First-principles data

1. ZrMoSi4 [P2]: DFT (LDA) (remark: doubtful: it includes the strain energy of another functional's geometry) ΔEf -0.6 eV per atom
2. Hf4AuCu [C2/m], -2% (001) biaxial strain: DFT-PBE longest center-to-vertex distance in the Cu coordination polyhedron 3.279 Å, lattice strain Δd/d0 of the (001) planes 1.950 %
3. Tb2BiO2 [I4/mmm], -1.5% biaxial strain in the (100) plane: DFT-PBE DOS near EF (about ±0.2 eV) 1.734 states/eV per atom, spin polarization near the Fermi level -92.53 %, highest spin moment of any atom 5.762 μ_B, average in-plane normal stress (+ tensile, − compressive) -1.461 GPa
4. hexagonal boron nitride, +2.4% (0001) biaxial strain: r2SCAN+rVV10 V/N 9 Å^3/atom [measured: unstrained BN (P63/mmc): volume = 9.04 Å³/atom (diffraction)]
5. LaFeNi4 [P-6m2], +2.25% biaxial strain in the (0001) plane: RPBE DOS near EF (about ±0.2 eV) 0.969 states/eV per atom, spin polarization near the Fermi level -56.30 %, highest spin moment of any atom 2.670 μ_B [measured: unstrained LaFeNi4 (alloy, P6/mmm): ordered moment = 2.11 μB (for Fe, 20 K, neutron powder diffraction)]
6. HfNbSi2C4 [P3m1], +1.5% strain along the [0001] axis, no transverse cell relaxation: DFT (LDA) theoretical band gap Eg 0.0 eV
7. cesium silver bismuth bromide [Fm-3m]: B3LYP theoretical band gap Eg 2.5 eV [measured: band gap = 2.19 eV (double perovskite, earlier high-pressure experiment)]
8. tungsten carbide [P6_3mc], +2% (0001) biaxial strain: DFT-PBEsol V/N 13 Å^3/atom [measured: unstrained WC (P-6m2): volume = 10.38 Å³/atom (300 K, diffraction)]